PET-OMat-S (machine-learned potential) predicts that Cs2SnBr4Cl2 in I4/mmm has a compression modulus of 8 GPa. When AlCu (C2/m) is measured, the volume is 14.03 Å³/atom (diffraction). PET-MAD-S 1.6 (machine-learned potential) predicts that AlCu in P63/mmc, hexagonal has a volume per atom of 13.3 Å³/atom. PET-OMAD-S (machine-learned potential) gives ScInGaN3 in P3m1, trigonal a lowest ω_opt(Γ) (< 0 if imaginary) of 111.5 cm⁻¹, a Tr(κ_L)/3 at 300 K of 5.479 W/(m K), a κ_L perpendicular to c at 300 K of 5.562 W/(m K), a lattice contribution to the c-axis thermal conductivity at 300 K of 5.314 W/(m K) and a mean phonon thermal conductivity κ_ph at 300 K, excluding phonon-isotope scattering of 5.488 W/(m K). GGA-PBEsol predicts that B2NP in I-42d, tetragonal (+1.5% equibiaxial strain in (110)) has a volume per atom of 8.7 Å³/atom. r²SCAN predicts that BaAu2 in P6/mmm, hexagonal (-1% equibiaxial strain in (10-10)) has an electronic DOS in a window of about ±0.2 eV centered on the Fermi energy of 0.317 states/eV per atom, an average v_F of 6.302 10⁵ m/s, a direction-averaged ω_p of 4.156 eV, a ρ × λ (directional average) of 24.71 10⁻¹⁶ Ω m², a strain energy E_s of 1.029 meV per atom and an average of the two in-plane principal stresses (tension taken as positive) of -0.591 GPa. In the lab, CdSe (P63mc) shows a hole mass of 0.6 m_e. r2SCAN+D3(BJ) gives wurtzite cadmium selenide in P63mc, hexagonal a hole conductivity effective mass (directional harmonic mean) of 0.271 m0. PET-OMAD-S (machine-learned potential) predicts that YNi2 in Fd-3m, cubic (remark: without LO-TO splitting) has a highest Γ-point phonon frequency of 267 cm⁻¹. PET-OMat-S (machine-learned potential) gives Ga2AlNAs2 in I-4m2, tetragonal a C44 of 55.00 GPa, an isotropic Poisson ratio (VRH) of 0.262, an empirical-model Hv of 6.986 GPa, an isotropic aggregate V_P of 5.471 km s⁻¹, an isotropic aggregate V_S of 3.107 km s⁻¹ and a Debye temperature from elastic constants of 384.9 K.